[GGA-PBEsol] (10-10)-oriented ZrN surface in P6₃/mmc, 5.5 Å film: work function = 3.87 eV [experimental value: ZrN (Fm-3m): work function 3.9 eV]
[r2SCAN+rVV10] (110)-oriented rock-salt TaC surface, 15.7 Å film: calculated band gap = 0.00 eV
[GGA-PBEsol] (100)-oriented Pt₃Ta surface in Pmmn, 4.6 Å film: work function = 5.40 eV
[rVV10] rhombohedral MoS₂, 2D sheet, 2 layers (remark: doubtful): ionization potential = 5.58 eV [experimental value: MoS2 (2H monolayer, P63/mmc): ionisation energy 6.02 eV (monolayer, UPS)]